DFT results

With SevenNet-0 (machine-learned potential), we obtain for Sc2MnAg (space group P4/mmm) an average volume per atom of 19 A^3/atom.

Calculations on monoclinic PtPd2Zn6 (space group C2/m, #12) with HSE yield a mean density of states in a window of roughly ±0.2 eV centred on E_F of 0.207 states/eV per atom.

With rev-vdW-DF2, we obtain for trigonal WSnSSe2Te (space group P3m1, #156) an average volume per atom of 23 A^3/atom.

Calculations on triclinic C6H6Cl6FeO9Ru2 (space group P-1, #2) with HSE yield a computed E_gap of 3.2 eV.

With HSE, we obtain for hexagonal SrO (space group P63/mmc, #194) an a of 3.553 Å, a lattice parameter c of 6.207 Å, a crystallographic density D_x of 5.072 g/cc, an average nearest-neighbour interatomic distance of 2.572 Å, a shortest Sr–neighbor distance in the first coordination shell of 2.572 Å and a longest Sr–X distance (X = first-shell neighbor) of 2.572 Å. Experiment gives SrO (rock-salt, Fm-3m) a density of 5.1 g/cm³.

Calculations on YSc2InN4 (space group Pmmm) with GGA-PBEsol yield a conduction-band effective mass of 0.27 m₀.

With PBEsol+SOC, we obtain for monoclinic GdO2 (space group C2/m, #12) a largest on-site spin moment of 6.734 μB and a largest absolute orbital contribution to an atom's magnetic moment of 0.015 μB.

With r²SCAN, we obtain for tetragonal TaCo4Ti5 (space group P4/mmm, #123) (remark: doubtful: the cells may be in different spin or electronic states, so their differences needn't come from the stated change) a formation energy of -0.2 eV atom⁻¹.

With r²SCAN, we obtain for orthorhombic YTaBi2O8 (space group Cmmm, #65) a mean density of states in a window of roughly ±0.4 eV centred on E_F of 0.201 states/eV per atom.

Calculations on orthorhombic WNb2O6 (space group C222, #21) with r²SCAN yield a mean density of states in a window of roughly ±0.2 eV centred on E_F of 0.650 states/eV per atom.

Calculations on trigonal VTi2SiC4 (space group P3m1, #156) with PET-OMat-S (machine-learned potential) yield a formation energy of -0.1 eV atom⁻¹.

Calculations on rhombohedral LaCoSbS (space group R-3m, #166) with r²SCAN yield a mean density of states in a window of roughly ±0.2 eV centred on E_F of 0.670 states/eV per atom.

Calculations on trigonal CrRhGa (space group P3m1, #156) with r²SCAN yield a mean density of states in a window of roughly ±0.2 eV centred on E_F of 0.605 states/eV per atom, a spin polarisation near the Fermi level of 61.88 %, a Voigt–Reuss–Hill shear modulus of 65.18 GPa, a polycrystalline Young's modulus (Hill) of 172.2 GPa, an elastic constant C11 of 276.0 GPa and an elastic constant C12 of 137.5 GPa.

With r²SCAN, we obtain for V6InSn (space group Pm-3) a mean density of states in a window of roughly ±0.2 eV centred on E_F of 1.662 states/eV per atom.

Calculations on hexagonal Au2InBi2 (space group P63/mmc, #194) (at 8 gigapascals) with r²SCAN yield an average volume per atom of 24 A^3/atom.

Calculations on orthorhombic HfMnCoPt (space group Pmmm, #47) with PET-OMat-S (machine-learned potential) yield a softest optical mode frequency at q = 0 (negative if unstable) of 104.4 cm-1.

With optB88-vdW, we obtain for cubic LiTaOsSn (space group F-43m, #216) a hole effective mass (harmonic mean over directions) of 0.503 m₀, a Voigt–Reuss–Hill shear modulus of 77.45 GPa, a polycrystalline Young's modulus (Hill) of 202.6 GPa, an elastic constant C11 of 243.3 GPa and an elastic constant C12 of 142.2 GPa.

With r²SCAN, we obtain for tetragonal Nb5WCr4 (space group P4/mmm, #123) (remark: without LO-TO splitting) a maximum zone-center phonon frequency (no LO-TO splitting) of 284 cm-1.

Calculations on La4Ge2SSe (space group Imma) (Imma order with 46% unlike pairs) with r²SCAN yield a crystallographic density D_x of 5.735 g/cc, an average nearest-neighbour interatomic distance of 3.065 Å, an a of 8.726 Å, a b-axis lattice constant of 8.730 Å and a lattice parameter c of 12.34 Å.

With GGA-PBEsol, we obtain for Ni2Cu3 (space group Immm) (+2% biaxial strain in the (100) plane) a mean density of states in a window of roughly ±0.2 eV centred on E_F of 0.990 states/eV per atom, a spin polarisation near the Fermi level of -26.58 %, a largest on-site spin moment of 0.147 μB, a total energy per atom referenced to zero strain of 9.252 meV per atom and a mean in-plane stress σ_∥ (positive = tensile) of 6.625 GPa.

With GGA-PBEsol, we obtain for triclinic Rb2Hg3Ti2S8 (space group P-1, #2) a formation energy of -0.9 eV atom⁻¹.

With r2SCAN+D3(BJ)-ATM+SOC, we obtain for tetragonal NbW4 (space group I4/m, #87) a mean density of states in a window of roughly ±0.2 eV centred on E_F of 0.365 states/eV per atom.

With GGA-PBEsol, we obtain for orthorhombic BaIn2B2O7 (space group Cmcm, #63) a conduction-band effective mass of 0.43 m₀.

With HSE, we obtain for trigonal ScInPbCl6 (space group P312, #149) (+1.5% strain along [0001], no Poisson relaxation) a computed lowest direct band-gap energy E_dir of 4.503 eV.

Calculations on Ti3Co2RuSi3 (space group Amm2) with GGA-PBEsol yield an average volume per atom of 13 A^3/atom.

With r²SCAN, we obtain for wurtzite InP (space group P63mc, #186) (biaxially strained by -0.8% in the (10-10) plane) a computed lowest direct band-gap energy E_dir of 1.152 eV. Experiment gives InP (P63mc) a band gap of 1.42 eV (nanostructure, 300 K, photoluminescence).

Calculations on cubic LiVRhTl (space group F-43m, #216) with vdW-DF-C09 yield a bulk modulus K of 142 GPa.

Calculations on trigonal ZrTe2 (space group P-3m1, #164) with GGA-PBEsol yield a softest optical mode frequency at q = 0 (negative if unstable) of 99.90 cm-1.

With HSE03, we obtain for HfMnC (space group P-62m) a computed E_gap of 0.0 eV.

With GGA-PBEsol, we obtain for monoclinic Ga3PAs2 (space group C2/m, #12) (C2/m ordering, 50% unlike pairs) an average volume per atom of 18 A^3/atom.

With MACE-MPA-0 (machine-learned potential), we obtain for hexagonal NaPuCO5 (space group P63/mmc, #194) a bulk modulus K of 38 GPa.

Calculations on trigonal In2Al4As5Bi (space group P3m1, #156) (biaxially strained by -0.75% in the (0001) plane) with HSE yield a computed lowest direct band-gap energy E_dir of 0.486 eV, a total energy per atom referenced to zero strain of 1.352 meV per atom and a mean in-plane stress σ_∥ (positive = tensile) of -1.108 GPa.